Calculated properties

formula, space group, system, method, remark, result, expt.
AgCuZn₂, "Pmmn, orthorhombic", -, DFT (r2SCAN), -, theoretical density 8.924 g/cm^3; avg. NN distance rNN 2.625 Å; cell length a 4.346 Å; unit-cell parameter b 5.462 Å; c lattice constant 4.738 Å; average Ag-site bond length (12 nearest neighbors) 2.726 Å, -
ordered Ga₀.₁₂₅Al₀.₈₇₅N, "Cmmm, orthorhombic", "ε_biax = +2% in the (001) plane, all other strains zero", DFT-PBEsol, -, "energy relative to the unstrained structure 13.62 meV atom⁻¹; average in-plane normal stress (+ tensile, − compressive) 12.61 GPa", -
TiMo₂Se₆, "P3m1, trigonal", ε_biax = -0.5% in the (0001) plane, GFN1-xTB (tight binding), doubtful: it relaxed to a cell whose proportions differ from the given one's by over 8%, computed energy band gap 0.0 eV, -
ordered Si₀.₃Ge₀.₇, "R3m, rhombohedral", ε_biax = -2% in the (0001) plane, hybrid DFT (HSE06), -, "computed lowest direct band-gap energy E_dir 1.380 eV; energy relative to the unstrained structure 11.40 meV atom⁻¹; average in-plane normal stress (+ tensile, − compressive) -4.289 GPa", -
In2Al3As3P2, Imm2, at 6 GPa, DFT (r2SCAN), -, largest P–ligand distance in the first coordination shell 2.482 Å; (V − V0)/V0 -6.805 %, -
ordered ZnSn₀.₅Si₀.₅As₂, "I4̄2m, tetragonal", ε_biax = +0.8% in the (001) plane, DFT (r2SCAN), without LO-TO splitting, highest phonon wavenumber at q = 0 (without LO–TO splitting) 401 cm^-1, -
Ru3Si, Fm-3m, -, LAK, -, total magnetic moment per atom 1.0 μ_B/atom, -
CuGeP₂, "I4̄2d, tetragonal", -, DFT (LDA), without LO-TO splitting, highest phonon wavenumber at q = 0 (without LO–TO splitting) 367 cm^-1, -
ordered In₀.₅Ga₀.₅N, "P3m1, trigonal", [0001] axis strained uniaxially by -2%, evGW@r2SCAN, -, computed energy band gap 1.5 eV, "In0.5Ga0.5N (alloy, wurtzite, P63mc): band gap = 1.75 eV (film, 295 K, optical absorption)"
ordered PbMnS₁.₅Te₀.₅, "Pm, monoclinic", -, DFT (r2SCAN), not the ground state, maximum local spin moment 4.391 μ_B, -
Ba4Ge2SeS7, P1, -, GAM, doubtful, direction-averaged hole mass mh (harmonic mean) 0.740 mₑ, -
ScPtGa, P63/mmc, on the lattice of TiPtGa, DFT-PBEsol, -, DOS near EF (about ±0.2 eV) 0.532 states/eV per atom, -
CoNi₃Ga₄Ge₄, "I4̄2m, tetragonal", "uniaxially strained by -3.6% along [110], zero transverse strain", DFT-PBEsol, -, DOS near EF (about ±0.4 eV) 0.466 states/eV per atom; energy relative to the unstrained structure 12.06 meV atom⁻¹; axial stress under uniaxial loading (tensile positive) -7.799 GPa, -
ordered ReS₁.₂₅Se₀.₇₅, "P3m1, trigonal", -, HSE06+D3(BJ), -, atomic volume 17 A^3/atom, -
ordered Hg₀.₂₅Cd₀.₇₅S₀.₂₅Te₀.₇₅, "Amm2, orthorhombic", -, HSEsol, -, computed lowest direct band-gap energy E_dir 0.415 eV, -
SrZnOTe, "P6₃mc, hexagonal", -, DFT-PBEsol, -, direction-averaged hole mass mh (harmonic mean) 0.307 mₑ; GH 25.95 GPa; polycrystalline Young's modulus (Hill) 66.69 GPa; elastic tensor component C11 101.2 GPa; elastic tensor component C12 46.69 GPa, -
PtAg, "R3̄m, rhombohedral", lattice parameters set to PtPd values, DFT (r2SCAN), -, avg. NN distance rNN 2.764 Å; average Ag-site bond length (12 nearest neighbors) 2.772 Å, -
ordered Zn₀.₇₅Cd₀.₂₅S, "P4̄3m, cubic", -, DD-RSH-CAM, -, computed energy band gap 3.6 eV, "Zn0.75Cd0.25S (alloy, P63mc): band gap = 3.2 eV (film, optical absorption)"
ordered Ba₀.₅Sr₀.₅CaOS, "P3m1, trigonal", lattice parameters set to BaSrCd₂O₂S₂ values, hybrid DFT (HSE06), -, computed lowest direct band-gap energy E_dir 4.746 eV, -
Mg₄CuGa, "I422, tetragonal", "ε_biax = +3% in the (100) plane, all other strains zero", DFT (LDA), -, "DOS near EF (about ±0.2 eV) 0.360 states/eV per atom; energy relative to the unstrained structure 12.53 meV atom⁻¹; average in-plane normal stress (+ tensile, − compressive) 3.480 GPa", -
H₂SeCl, "P1, triclinic", -, HSE06+D3(BJ), -, atomic volume 20 A^3/atom, -
CaYS₂, "P4/mmm, tetragonal", -, DFT-PBEsol, without LO-TO splitting, highest phonon wavenumber at q = 0 (without LO–TO splitting) 308 cm^-1, -
hcp iridium, "P6₃/mmc, hexagonal", ε_biax = +3.6% in the (112̄0) plane, hybrid DFT (HSE06), -, lowest ω_opt(Γ) (< 0 if imaginary) 98.40 cm^-1, -
Cs₄AuAgAs₂, "C2/m, monoclinic", -, hybrid DFT (HSE06), doubtful, average electron effective mass 0.40 mₑ, -
K2GeClBr3, Immm, -, hybrid DFT (HSE06), -, enthalpy of formation -1.4 eV per atom, -
Ta₃Rh₅, "Cmmm, orthorhombic", -, LAK, -, DOS near EF (about ±0.2 eV) 0.638 states/eV per atom, -
Ca₂AuP, "R3m, rhombohedral", -, DFT-PBEsol, -, GH 19.02 GPa; polycrystalline Young's modulus (Hill) 49.60 GPa; elastic tensor component C11 70.32 GPa; elastic tensor component C12 32.22 GPa; elastic tensor component C13 28.97 GPa, -
Pb6SnTe7, R-3m, -, DFT (r2SCAN), -, atomic volume 35 A^3/atom, -
Al₂In₂SnO₈, "C2/m, monoclinic", -, MS0, -, average electron effective mass 0.31 mₑ, -
chalcopyrite copper aluminum ditelluride, -, ε_biax = -0.8% in the (001) plane, PET-OMat-S (machine-learned potential), -, atomic volume 28 A^3/atom, -
aluminum monoxycarbide, "P4̄m2, tetragonal", -, PET-OMat-S (machine-learned potential), -, B0 150 GPa, -
gamma-silicon nitride, "Fd3̄m, cubic", [111] axis strained uniaxially by +3%, GFN1-xTB (tight binding), -, computed energy band gap 4.2 eV, "unstrained Si3N4 (cubic spinel, Fd-3m): band gap = 4.8 eV (powder, soft X-ray absorption and emission spectroscopy)"